ordered Sc0.5Ga0.5N (P3m1, no. 156), +2% (11-20) biaxial strain by GW (G0W0@PBE) -> calculated minimum direct band gap 2.819 eV
Ag5F3I2 (Immm, no. 71), under 1.5 GPa by PBE+D3(BJ) -> unit-cell parameter a 3.966 Å, length of lattice vector b 5.357 Å, c 17.71 Å, density 7.503 g/cm3, nearest-neighbor distance averaged over all atoms 2.503 Å, distance from fluorine to the closest atom in its first coordination shell 2.342 Å
Th-Ag compound Th2Ag (I4/mcm, no. 140) by DFT (r2SCAN) (remark: doubtful) -> electronic density of states near the Fermi level (within about 0.2 eV) 1.178 states/eV per atom
zinc blende aluminium arsenide by TPSS -> calculated electronic band gap 1.54 eV; vs lab value: band gap = 2.16 eV
stannic sulfide (Fd-3m, no. 227), -0.5% (001) biaxial strain by DFT (PBEsol) -> calculated electronic band gap 0.93 eV; vs lab value: SnS2 (P-3m1): band gap = 2.2 eV (n-type)
Ga5N2As3 (Imm2, no. 44), under 6 GPa by DFT (r2SCAN) -> V/N 16.6 Å^3/atom
Ga4TeSe2S (P3m1) by PET-MAD-S 1.6+D3(BJ) (machine-learned potential) (remark: without LO-TO splitting) -> ω_max(Γ) 324 cm^-1
PdNiGe2 (palladium nickel germanide) (Pmc21, no. 26) by SevenNet-l3i5 (machine-learned potential) -> formation energy -0.39 eV/atom
ordered Mg0.25Zn0.75O (P3m1, no. 156), +2% [0001] uniaxial strain by DFT (PBEsol) (remark: doubtful: the differences between the cells may be largely numerical noise or rounding) -> hole conductivity effective mass (directional harmonic mean) 0.614 m_e
MnBi2Te4, sheet, +1.5% biaxial strain in its plane by DFT (PBE) -> electron affinity 4.07 eV
ordered W0.5Mo0.5Te0.5Se1.5 (P1, no. 1), +2% strain along the [001] axis, no transverse cell relaxation by r2SCAN+rVV10 -> m_e* 0.80 m_e
AlB2-type tantalum diboride by PET-OMat-S (machine-learned potential) -> shear modulus (VRH average) 200.4 GPa, VRH-averaged elastic modulus E 489.3 GPa, elastic stiffness constant C11 593.9 GPa, elastic stiffness constant C12 134.1 GPa, elastic stiffness constant C13 197.3 GPa, elastic stiffness constant C33 406.7 GPa; vs lab value: shear modulus = 228 GPa (powder), Young's modulus = 478 GPa (ceramic, 298 K, extrapolated to zero porosity)
PtPdSi (platinum palladium silicide) (P63/mmc, no. 194) by DFT (PBEsol) -> electronic density of states near the Fermi level (within about 0.2 eV) 0.483 states/eV per atom
Mn5Si3 (manganese silicide) (P63/mcm, no. 193), -3% (0001) biaxial strain by DFT (PBEsol) -> unit-cell parameter a 6.463 Å, c 4.638 Å, density 7.106 g/cm3, nearest-neighbor distance averaged over all atoms 2.248 Å, distance from silicon to the closest atom in its first coordination shell 2.232 Å, distance from silicon to the furthest atom in its first coordination sphere 2.677 Å; vs lab value: unstrained Mn5Si3 (P63/mcm): density = 6.02 g/cm³ (X-ray); unstrained Mn5Si3 (hexagonal D8_8, P63/mcm): a = 6.91, c = 4.81 Å (300 K)
ordered Zr0.5Ti0.5N (P4/mmm, no. 123) by DFT (r2SCAN) -> V/N 10.9 Å^3/atom
GST-124, two-dimensional crystal, strained +1% along both in-plane axes by rSCAN (remark: doubtful) -> electron affinity 4.38 eV
SrZrGaSb (Amm2), +2% uniaxial strain along [100] by r2SCAN+rVV10 -> calculated electronic band gap 0.00 eV
MoSeTe, two-dimensional crystal, strained +3% along both in-plane axes by DFT (PBE) (remark: doubtful) -> electron affinity 4.59 eV
cubic zinc monosulfide by GW (G0W0@PBE) -> calculated minimum direct band gap 3.318 eV; vs lab value: band gap = 3.7 eV (zincblende, 300 K)
ordered Ge0.625Sn0.375 (P3m1, no. 156), -3.6% strain along the [0001] axis, no transverse cell relaxation by DFT (PBE) (remark: doubtful) -> elastic strain energy 13.58 meV per atom
AlBP2 (P-6m2) by vdW-DF-cx -> V/N 23.2 Å^3/atom
TaWC2 (tantalum tungsten carbide) (R-3m, no. 166) by DFT (PBEsol) -> electronic density of states near the Fermi level (within about 0.4 eV) 0.406 states/eV per atom
HfZr2TiO8 (I-42m), +0.8% uniaxial strain along [001] by DFT (PBE) -> ⟨ε_⊥⟩ -0.131 %
TiPtSe2Te2, two-dimensional crystal, uniaxial strain of +4% parallel to the shortest primitive vector, no Poisson relaxation by DFT (PBEsol) (remark: doubtful) -> WF 4.41 eV
LiBiPb2O6 (lithium bismuth lead oxide) (R3, no. 146), -1.5% biaxial strain in (0001), no Poisson relaxation by HSE06@PBE (remark: doubtful: the step to a band edge, which was taken from another method's bands, may not hold here) -> calculated electronic band gap 1.43 eV
Li2ZrTeO6 (R3, no. 146), +1.6% (0001) biaxial strain by PBE0 -> calculated minimum direct band gap 5.584 eV
dilithium sulfide (P42/mnm, no. 136) by GLLB-SC -> hole conductivity effective mass (directional harmonic mean) 0.966 m_e
Mg2ZnO3 (magnesium zinc oxide) (P-6m2, no. 187), +1% (0001) biaxial strain by DFT (LDA) -> calculated electronic band gap 1.65 eV
CuPbAlAs2 (copper lead aluminum arsenide) (Pmmm, no. 47) by DFT (LDA) -> formation energy 0.22 eV/atom
InAu7O4 (C2/m), +3% biaxial strain in the (100) plane by DFT (PBE) -> length of lattice vector b 6.804 Å, c 10.26 Å, density 10.98 g/cm3, strain perpendicular to the (100) plane -5.241 %
RuCo2Si6 (ruthenium cobalt silicide) (Immm, no. 71) by PET-OMat-S (machine-learned potential) -> B_0 170 GPa
Ir-Co-Pt compound IrCo2Pt (C2/m, no. 12), -1% (001) biaxial strain by DFT (PBEsol) -> unit-cell parameter a 8.459 Å, length of lattice vector b 2.620 Å, c 4.630 Å, density 16.60 g/cm3, nearest-neighbor distance averaged over all atoms 2.568 Å, distance from platinum to the closest atom in its first coordination shell 2.601 Å